Simulation summary

Task: estimate the PBE result for the (11-20) face of rhombohedral PtAgCu3 (R3m, rhombohedral) (d_slab = 5.5 Å).
Answer: N(E) within ~0.2 eV of E_F 0.437 states/eV per atom

Experimentally, InP (F-43m) has a volume of 25.03 Å³/atom (diffraction).
Q: What does PBE give for wurtzite InP (P63mc)?
A: The mean atomic volume is 26.4 Å3/atom.

When GaSe (phase not stated) is measured, the ionisation energy is 5.4 eV.
Task: estimate the r2SCAN+D4 result for a freestanding sheet of gamma-gallium monoselenide (R3m, rhombohedral) (3 ML).
Answer: ionisation energy 5.56 eV

Q: What does PBEsol give for the (111) face of cubic CuAl3 (Pm-3m, cubic) (d_slab = 6.7 Å)?
A: The specific surface energy is 0.90 J/m2.

Task: estimate the r2SCAN result for cubic In4As3P (P-43m, cubic).
Answer: K_0 60 GPa

Task: estimate the HSE06@PBE result for a sheet of MoSeTe (P3m1) (2 layers).
Answer: theoretical minimum direct band gap 1.338 eV

Task: estimate the HSE06@PBE result for the (11-20) face of rhombohedral Al2AsSb (R3m, rhombohedral) (d_slab = 8.5 Å).
Answer: theoretical minimum direct band gap 1.925 eV

Task: estimate the PET-OMAD-S (machine-learned potential) result for orthorhombic GaAlSbAs (I2_12_12_1, orthorhombic).
Answer: G_H 33.01 GPa, aggregate Young's modulus Y (VRH) 82.88 GPa, highest Gamma-point phonon wavenumber of the calculated cell 344.0 1/cm and excess enthalpy over a mechanical mixture of P-4m2 GaAlSb2 and P-4m2 GaAlAs2 11.21 meV atom⁻¹

Q: What does PBEsol give for the (11-20) surface of α-LiGaO2 (R-3m) (5.8 Å film)?
A: The electron affinity χ is 3.49 eV.

Q: What does LDA give for a sheet of TlI (Cmcm) (1 layer)?
A: The cleaving energy is 0.38 J/m2.

Q: What does WC give for ScAlN2 (I41/amd)?
A: The theoretical minimum direct band gap is 0.977 eV.

Task: estimate the PBEsol result for a (100) thin film of vanadium(IV) oxide (VO2) (approximately 9 Å thick, with Se on the outermost O sites).
Answer: average nearest-neighbour interatomic distance 1.925 Å, vertical distance between the top and bottom atoms 10.21 Å and minimum distance d_min from a substitution site to any atom in the rest of the slab 2.417 Å